At the PBE level, the Pt-Ni-Al compound Pt3NiAl4 (No. 146) shows a V/N of 14 Å3/atom.
According to r²SCAN, Heusler FeCo2In (Fm-3m) (at 3 GPa) has a computed band gap of 0.0 eV.
Measurements on YTaO4 (M' monoclinic, P2/c) find a formation enthalpy of -2067 kJ/mol (powder, 298 K, oxide melt solution calorimetry with literature oxide enthalpies). At the PBE level, YTaO4 (yttrium tantalate) (No. 109) shows an E_form of -3.2 eV/atom.
According to r²SCAN, the Y-Au compound YAu2 (No. 139) has a lowest ω_opt(Γ) (< 0 if imaginary) of 72.16 cm⁻¹.
At the r²SCAN level, ordered W0.5Mo0.5O3 (No. 74) (+1.8% shear strain between [010] and [001]) shows a strain energy of 0.766 meV per atom and a shear stress σs of 0.962 GPa.
According to PBEsol, WC3O8 (C2) (at 16 GPa) has a V/N of 8 Å3/atom.
According to rSCAN, a two-dimensional structure of MnPS3 (manganese phosphorus trisulfide) (on the lattice of MnPSe3) has an E_vac − E_VBM of 5.9 eV.
According to PBE, a two-dimensional structure of MgO (magnesium oxide) has a computed band gap of 3.2 eV.
According to PET-MAD-S 1.6 (machine-learned potential), In5GaP6 (Cm) (remark: without LO-TO splitting) has a maximum zone-center phonon frequency (no LO-TO splitting) of 346 cm⁻¹.
At the PBEsol level, Laves phase Bi2Cs shows an incompressibility of 31 GPa.
According to PBEsol, Ge2CO6 (No. 5) has an E_form of -1.4 eV/atom.
At the GFN1-xTB (tight binding) level, CSi5 (No. 156) shows an elastic stiffness c44 of 45.35 GPa, a Voigt-Reuss-Hill Poisson ratio ν_VRH of 0.293, a Vickers hardness (empirical model) of 6.675 GPa, a polycrystalline longitudinal sound velocity of 8.091 km s⁻¹, a transverse elastic wave velocity in the polycrystal of 4.379 km s⁻¹ and a Debye temperature (elastic) of 552.1 K.
At the revTPSS level, GeSnPCl (No. 160) (remark: doubtful: it includes the strain energy of another functional's geometry) shows an E_form of -0.3 eV/atom.
According to PBEsol, ordered Ga0.75Al0.25P (No. 8) (-2% biaxial strain in the (010) plane) has a computed minimum direct band gap of 1.560 eV.
At the MACE-MPA-0+D3(BJ) (machine-learned potential) level, B2AsSb (No. 115) (-2% biaxial strain in the (001) plane) (remark: without LO-TO splitting) shows a maximum zone-center phonon frequency (no LO-TO splitting) of 532 cm⁻¹.
At the PBEsol level, ordered Na0.5Li0.5MgF3 (No. 38) (at 10 GPa) shows a CBM effective mass of 0.58 m₀.
At the PET-OMAD-S (machine-learned potential) level, WTiO4 (tungsten titanium oxide) (No. 65) (+1.5% uniaxial strain along [001]) shows a V/N of 11 Å3/atom.
Experiment gives LiInSe2 (Pna21) a band gap of 2.83 eV (300 K, UV-vis-NIR transmission). At the HSE06@PBE level, chalcopyrite lithium indium diselenide shows a computed minimum direct band gap of 2.334 eV.
At the PBE+D3(BJ) level, InB2As3 (No. 164) shows an E_form of 0.3 eV/atom.
According to PET-OMAD-S (machine-learned potential), the Zn-Ti-Ag compound ZnTiAg2 (No. 225) has an incompressibility of 118 GPa.
According to r²SCAN, HgInGaTe4 (mercury indium gallium telluride) (No. 82) (+1.5% biaxial strain in the (001) plane) (remark: without LO-TO splitting) has a maximum zone-center phonon frequency (no LO-TO splitting) of 203 cm⁻¹.
According to r²SCAN, ordered AlP0.5As0.5 (No. 156) (+1% biaxial strain in the (0001) plane) has a total (electronic + ionic) dielectric constant of 10.
According to PBE+D3(BJ), WNbS2Te2 (No. 156) (-1% uniaxial strain along [1-100]) has an electronic density of states near the Fermi level (within about 0.2 eV) of 0.655 states/eV per atom, a strain energy of 0.990 meV per atom and a σ_uniaxial (tensile > 0) of -1.474 GPa.
At the PBE level, the Mn-Fe-Ni compound MnFeNi6 (No. 123) (+1.5% biaxial strain in the (001) plane) shows a V/N of 11 Å3/atom.